Computed values

| Formula | Symmetry | Theory | Result | experiment |
|---|---|---|---|---|
| K3 Sb1 | P6<sub>3</sub>/mmc | HSE06 hybrid DFT | mean atomic volume 43 Å³/atom | volume 42.02 Å³/atom (diffraction) |
| C1 O1 S1 | R3m | optPBE-vdW | minimum optical phonon frequency ω<sub>min</sub> at the Γ point (imaginary modes negative) 101.8 1/cm | - |
| BaCaAg4S4 | C2/m | MS-B86bl | mean atomic volume 23 Å³/atom | - |
| Y3PdMg2 | P4/mmm | PET-OMat-S (machine-learned potential) | ΔH<sub>f</sub> -0.4 eV/atom | - |